[DSH] lanthanum scandium indium oxide LaScIn2O6 (space group R-3, No. 148), same cell size and shape as LaAlIn2O6: calculated band gap = 6.05 eV
[optPBE-vdW] BiTaO4 (space group P2/c): volume per atom = 13.8 Å³/atom; vs experimental value: BiTaO4 (Pnna): volume 13.72 Å³/atom (diffraction)
[r²SCAN] Cd7S3SeTe3 (space group R3m, No. 160): lowest q = 0 optical phonon frequency ν_opt (minus sign if imaginary) = 17.35 cm⁻¹
[PET-MAD-S 1.6 (machine-learned potential)] AgCu6Si (space group P-6m2) (remark: without LO-TO splitting): highest Γ-point phonon frequency = 253 cm⁻¹
[HSE06] magnesium indium oxide MgIn2O4 (space group Imma, No. 74): calculated band gap = 2.98 eV
[HSE06+D3] beryllium sulfide BeS (space group P4/nmm, No. 129): calculated band gap = 4.35 eV; vs experimental value: BeS (F-43m): band gap 5.5 eV
[HSE06] IrN2 (space group P21/c), +2.4% uniaxial strain along [010] (remark: without LO-TO splitting): highest Γ-point phonon frequency = 957 cm⁻¹
[TASK] Cd2Zn2SeTe3 (space group Pmm2, No. 25): effective mass of electrons = 0.14 m_e
[PBEsol] Hf2ZrTi3Nb3Pd3 (space group Cmm2, No. 35): isotropic aggregate VP = 4.854 km s⁻¹, transverse wave speed cT in a polycrystalline solid = 2.383 km s⁻¹, Debye characteristic temperature from elastic data = 308.5 K
[r²SCAN] Ba4N2HBr (space group R-3m, No. 166), (0001) in-plane biaxial strain of +1.5%, no out-of-plane cell relaxation: mean nearest-neighbor separation = 2.922 Å, shortest Br–neighbor distance in the first coordination shell = 3.471 Å, longest Br bond length in the first coordination shell = 3.471 Å
[DSH] AgAlO2 (space group P63/mmc): calculated smallest valence-to-conduction band gap at the same k-point = 4.608 eV
[PET-MAD-S 1.6 (machine-learned potential)] silver indium bromide AgInBr4 (space group I-4, No. 82), pressurized to 3 GPa: lowest q = 0 optical phonon frequency ν_opt (minus sign if imaginary) = 39.94 cm⁻¹
[LDA] B2 TiRu (space group Pm-3m) (remark: without LO-TO splitting): highest Γ-point phonon frequency = 234 cm⁻¹
[HSE12s] MgScPdCu (space group F-43m): calculated band gap = 0.00 eV
[PET-MAD-S 1.6+D3(BJ) (machine-learned potential)] NO2 (space group Im-3, No. 204), pressurized to 3 GPa: lowest q = 0 optical phonon frequency ν_opt (minus sign if imaginary) = 83.56 cm⁻¹
[LDA] lithium bismuth sulfide LiBiS2 (space group R-3m, No. 166): volume per atom = 20.2 Å³/atom
[r²SCAN] MgCd3SeTe3 (space group R3m, No. 160), strained +3.6% in shear between [11-20] and [0001]: lowest q = 0 optical phonon frequency ν_opt (minus sign if imaginary) = 23.72 cm⁻¹
[r²SCAN] intermetallic TiRh7 (space group Fm-3m, No. 225), +3% isotropic strain within the (001) plane: density of states within about 0.2 eV of the Fermi energy = 0.918 states/eV per atom, strain-induced change in total energy = 30.08 meV atom⁻¹, average in-plane stress (σxx + σyy)/2 (tensile > 0) = 10.95 GPa
[r²SCAN] alpha-PbO2, [100] axis strained uniaxially by -0.5%: lowest q = 0 optical phonon frequency ν_opt (minus sign if imaginary) = 82.70 cm⁻¹
[PET-OMat-S (machine-learned potential)] intermetallic HfAu2Cu (space group P4/mmm, No. 123), same cell size and shape as TaAu2Cu: lowest q = 0 optical phonon frequency ν_opt (minus sign if imaginary) = 76.81 cm⁻¹
[Stillinger-Weber (force field)] CdZnSeTe (space group Pmm2): volume per atom = 28.0 Å³/atom
[PBEsol] rubidium hafnium fluoride Rb2HfF6 (space group P-3m1, No. 164): volume per atom = 17.2 Å³/atom; vs experimental value: volume 17.43 Å³/atom (diffraction)
[LDA] tin oxide SnO (space group Pca21, No. 29): volume per atom = 17.4 Å³/atom; vs experimental value: SnO (P4/nmm): volume 17.46 Å³/atom (diffraction)
[HSE12s] h-BN: calculated band gap = 5.68 eV; vs experimental value: band gap 6.4 eV (hexagonal, approximate)